{"formula": "M'-type YTaO₄", "xc": "DFT (PBE)", "energy of formation [eV per atom]": -3.3, "measured": "formation enthalpy -2067 kJ/mol (M' monoclinic, powder, 298 K, oxide melt solution calorimetry with literature oxide enthalpies)"}
{"formula": "Si2CN4", "sg": "Aea2", "case": "(100) surface, 8.3 Å film", "xc": "PET-OMat-S+D3(BJ) (machine-learned potential)", "surface energy [J/m²]": 1.4}
{"formula": "Hf6ZrTiO16", "sg": "Amm2", "xc": "hybrid DFT (HSE06)", "calculated band gap [eV]": 5.1}
{"formula": "L10 NiPt", "case": "(110) face, film thickness 11.5 Å", "xc": "DFT (PBE)", "work function [eV]": 5.3}
{"formula": "RuCoNi intermetallic", "sg": "P3m1", "case": "(112̄0) face, film thickness 3.8 Å", "xc": "vdW-DF-cx", "remark": "doubtful: it includes the strain energy of another functional's geometry", "surface energy [J/m²]": 3.2}
{"formula": "Bi₂SSeTe", "sg": "R3m", "case": "ultrathin sheet, 1 ML", "xc": "DFT (r2SCAN)", "remark": "doubtful", "ionization potential [eV]": 6.2}
{"formula": "YSc₂N₃ (yttrium scandium nitride)", "sg": "P2/m", "case": "Ge incorporated on the N sublattice (GeN) (site 1 of 4), doped with 8.33% germanium", "xc": "DFT (PBEsol)", "lattice constant a [Å]": 5.717, "lattice constant b [Å]": 3.309, "lattice constant c [Å]": 8.187, "mean distance from the doped site to its 6 nearest neighbours [Å]": 2.537, "change in volume per atom [%]": 5.496}
{"formula": "BaLiTeF", "sg": "P4/nmm", "case": "(100) face, film thickness 8.9 Å", "xc": "rSCAN", "electron affinity [eV]": 1.7}
{"formula": "Sn₃S₅Se", "sg": "P3m1", "case": "Te incorporated on the S sublattice (TeS) (site 1 of 5), on 1 of 20 sublattice sites", "xc": "PET-OMat-S (machine-learned potential)", "remark": "doubtful: it includes the strain energy of another functional's geometry", "substitution energy [eV]": 0.6}
{"formula": "PrSbTe", "sg": "P4/nmm", "case": "(100) face, film thickness 4.4 Å", "xc": "MACE-MPA-0 (machine-learned potential)", "surface energy [J/m²]": 0.4}
{"formula": "Cs₂HfF₆ (cesium hafnium fluoride)", "sg": "P3̄m1", "xc": "DFT (PBE)", "energy of formation [eV per atom]": -3.5}
{"formula": "CdHgSeTe", "sg": "R3m", "xc": "PW91", "energy of formation [eV per atom]": -0.4}
{"formula": "AgCuS (silver copper sulfide)", "sg": "Pnma", "case": "(010) face, film thickness 5.9 Å", "xc": "DFT (PBEsol)", "ionization potential [eV]": 5.4}
{"formula": "C49 TiSi₂", "case": "(001) face, film thickness 3.5 Å", "xc": "optB88-vdW", "remark": "doubtful: it includes the strain energy of another functional's geometry", "surface energy [J/m²]": 1.7}
{"formula": "SnPtSSe3", "sg": "C2/m", "case": "sheet, 1 layer", "xc": "rev-vdW-DF2", "energy of formation [eV per atom]": -0.3}
{"formula": "TiRuSi (titanium ruthenium silicide)", "sg": "Pnma", "xc": "DFT (PBE)", "lattice constant a [Å]": 6.101, "lattice constant b [Å]": 3.958, "lattice constant c [Å]": 7.242, "density [g/cm³]": 6.724, "mean distance to the nearest neighbour [Å]": 2.499, "shortest distance between two atoms [Å]": 2.395}